First-principles data

Au2SbAsTe2 (space group P21/c); r2SCAN+rVV10; V/N 26 Å³ per atom
KZnGa3P4 (space group R3m); r²SCAN; V/N 21 Å³ per atom
CdInSbTe (space group R3m); r²SCAN; V/N 35 Å³ per atom
Cs2GeTe3 (space group P-1); HSE06; V/N 48 Å³ per atom
Ca3Cd (space group P4_2/n); PBEsol; V/N 34 Å³ per atom
SrAs (space group P-62m); r²SCAN; V/N 31 Å³ per atom
K2CuNpO6 (space group I4/m); r2SCAN+U; V/N 14 Å³ per atom
ordered W0.25Mo0.75S2 (space group Pmmn); HSE06+D3; V/N 17 Å³ per atom
NbMoO4 (space group P2/c); r2SCAN+U; V/N 12 Å³ per atom
Zn7InCrSn3ON11 (space group Pmn21); MS2; V/N 13 Å³ per atom
AgPa3N4S2 (space group I-4m2); HSE06; V/N 17 Å³ per atom
DyHgGa (space group P63mc); PBEsol; V/N 21 Å³ per atom
Mn2TiO6 (space group Pnnm); r2SCAN+U; V/N 10 Å³ per atom
LaThSc2Bi2Sb2 (space group R-3m); r²SCAN; V/N 30 Å³ per atom
NaBiTeSe (space group R3m); r2SCAN+rVV10; V/N 29 Å³ per atom
Cu2WO4 (space group Fd-3m); PBEsol; V/N 11 Å³ per atom; vs experiment: Cu2WO4 (P1): volume 12.58 Å³/atom (diffraction)
Si3O6I (space group C2/m), spin polarisation off; r2SCAN+rVV10; V/N 20 Å³ per atom
TeO2 (space group Pbcn); HSE06; V/N 17 Å³ per atom; vs experiment: TeO2 (P41212): volume 14.66 Å³/atom (diffraction)
AgBiO2 (space group Aem2); optB86b-vdW; V/N 17 Å³ per atom
AlTiTe (space group P4/nmm); optB86b-vdW; V/N 20 Å³ per atom
SbTe (space group R-3m); r2SCAN+D4; V/N 32 Å³ per atom
Ta3W4B2 (space group Cmmm); r²SCAN; V/N 14 Å³ per atom
Cu3O2(BO3) (space group P2_1/c); r2SCAN+U; V/N 10 Å³ per atom
CuO (space group Pbam); r2SCAN+U; V/N 10 Å³ per atom; vs experiment: CuO (C2/c): volume 10.13 Å³/atom (diffraction)